Formula  Space group  Case  Theory  Remark  Result  measured
MgYGaSnN4  No. 6  in the MgInGaSnN4 lattice  DFT (PBEsol)  -  bulk modulus 154 GPa  -
ordered W0.5Mo0.5Se2  No. 187  -1% biaxial strain parallel to (0001)  GFN1-xTB (tight binding)  -  electron effective mass 0.72 electron masses  -
HfSi2O6  C222  -  DFT (PBE)  -  density 3.486 g/cm³; mean distance to the nearest neighbour 1.673 Å; lattice constant a 5.239 Å; lattice constant c 6.047 Å  -
cubic perovskite CsCdBr3  Pm-3m  -  DFT (PBEsol)  -  electron effective mass 0.14 electron masses  -
AlB3N4  No. 160  P = 0.5 GPa  rVV10  -  volume 9.8 Å³ per atom  -
TaWSn2S8  No. 25  -  r²SCAN+D3(BJ)  -  volume 21.3 Å³ per atom  -
TaNb2AsO10  No. 6  P = 8 GPa  r2SCAN meta-GGA  -  longest distance from Ta to its first shell of neighbours 2.180 Å; change in volume -4.169 %  -
In6GaAs7  R3m  +1% biaxial strain in the (0001) plane  DFT (PBE)  -  lattice constant a 4.379 Å; lattice constant c 73.91 Å; density 5.207 g/cm³; mean distance to the nearest neighbour 2.649 Å; shortest distance from In to its first shell of neighbours 2.677 Å; longest distance from In to its first shell of neighbours 2.686 Å  -
sodalite-type Ca4Al6O13  -  -3% biaxial strain parallel to (001)  DFT (PBE)  doubtful  hole mass (harmonic mean over directions) 5.259 m_e  -
HfO2  No. 137  +1.5% biaxial strain parallel to (001)  AM05  -  calculated band gap 4.34 eV  unstrained HfO2 (phase not stated): band gap 6.0 eV
MnSe  No. 166  -0.75% biaxial strain parallel to (0001)  DFT (PBEsol)  -  lattice constant a 3.726 Å; lattice constant c 9.210 Å; density 6.025 g/cm³; mean distance to the nearest neighbour 2.643 Å; shortest distance from Se to its first shell of neighbours 2.643 Å; longest distance from Se to its first shell of neighbours 2.643 Å  unstrained MnSe (Fm-3m): density 5.55 g/cm³ (288 K)
Cu3S2  No. 99  -  WC  -  volume 14.7 Å³ per atom  -
CaZn2Ge2  No. 129  -  DFT (PBE)  -  formation energy -0.32 eV per atom  -
InGaAl2Sb4  No. 156  -3% biaxial strain parallel to (0001)  PBE+D2  -  calculated smallest direct gap 0.159 eV  -
LaHg2  No. 191  -1% biaxial strain parallel to (0001)  r2SCAN meta-GGA  -  volume 26.4 Å³ per atom  unstrained LaHg2 (P6/mmm): volume 25.83 Å³/atom (diffraction)
Sc3Y2N5  No. 139  -  MACE-MPA-0 (machine-learned potential)  -  bulk modulus 181 GPa  -